Simulation summary

| Compound | Symmetry | System | Theory | Remark | Result | measured |
|---|---|---|---|---|---|---|
| BaMg2Sb2 | #164 | at 3 GPa | PBEsol | without LO-TO splitting | highest-frequency Γ mode without LO–TO splitting 252 cm⁻¹ | - |
| AuIn2 | Fm-3m | +1.6% biaxial strain in the (001) plane | PBEsol | - | volume 23.7 A^3/atom | unstrained AuIn2 (Fm-3m): volume 22.91 Å³/atom (diffraction) |
| NaCl-type zinc selenide | - | - | LDA | - | ΔEf -0.41 eV per atom | ZnSe (zincblende, F-43m): formation enthalpy -163.2 kJ/mol (300 K) |
| HfSiC2 | #160 | -1% uniaxial strain along [0001] | PBEsol | doubtful | electron effective mass m* 0.46 m₀ | - |